Benchmark for Ag2Ni3(HPO4)(PO4)2 (Ima2)

Volume: lab: 10.77 Å³/atom (296 K, diffraction) | calculated: r2SCAN+U 10.89 Å³/atom